Computed values

Q: What does rVV10 give for α-vanadium pentoxide (space group Pmmn)?
A: The formation energy is -2.44 eV per atom.
Experimentally, it has a formation enthalpy of -1550 kJ/mol (298 K, Kubaschewski thermochemical tables).

Task: estimate the DFT (PBEsol) result for a La_Sc center (14-fold site) in Sc₃VRu₄ (space group P4/mmm) (1 in 12) (remark: doubtful).
Answer: substitution energy 1.78 eV

Q: What does PBEsol+DMFT give for a (001) slab of MnFeB₃ (space group Cmcm) (7.4 Å film)?
A: The largest lasting moment of a d shell in the paramagnet is 2.569 μB and the largest instantaneous moment of a d shell is 2.962 μB.

Task: estimate the HSE06 hybrid DFT result for an Au_Zn⁰ center in Sr₂Au₃ZnGa₄ (space group P4̄m2) (40-atom cell).
Answer: density of states within about 0.4 eV of the Fermi level 0.382 states/eV per atom

Q: What does DFT (PBEsol) give for WNi₂ (space group P6/mmm)?
A: The density of states within about 0.4 eV of the Fermi level is 1.027 states/eV per atom.

Task: estimate the DFT (PBEsol) result for a Liᵢ⁰ center in Ni₄ZnO₈ (space group R3̄m) (26-atom cell, from the pure elements) (remark: not the ground state).
Answer: formation energy -2.85 eV

Task: estimate the rev-vdW-DF2 result for a nanosheet of LuInI₆ (space group C2) (1 layer).
Answer: ionization energy 6.49 eV

Q: What does r2SCAN meta-GGA give for a (010) slab of YWN₃ (space group Pmc2₁) (5.9 Å film)?
A: The electron affinity is 3.74 eV.